AlPO4 (I-4): calculated and measured properties

Lattice constant a: lab: 4.85 Å (diffraction) | calculated: r²SCAN 5.008 Å
Lattice constant c: lab: 6.6 Å (diffraction) | calculated: r²SCAN 7.386 Å
Volume: lab: 12.94 Å³/atom (diffraction) | calculated: r²SCAN+D4 14.8 Å³/atom; PBE+D3 14.88 Å³/atom; LDA 14.42 Å³/atom; GGA-PBEsol 15.66 Å³/atom; WC 15.85 Å³/atom; PET-MAD-S 1.6 (machine-learned potential) 15.45 Å³/atom; SevenNet-l3i5+D3(BJ) (machine-learned potential) 15.2 Å³/atom; r²SCAN 15.39 Å³/atom; r²SCAN0 15.44 Å³/atom; SevenNet-l3i5 (machine-learned potential) 16.25 Å³/atom; MACE-MPA-0 (machine-learned potential) 16.38 Å³/atom; PET-OMat-S (machine-learned potential) 16.09 Å³/atom; GGA-PBE 16.02 Å³/atom; SCAN 15.2 Å³/atom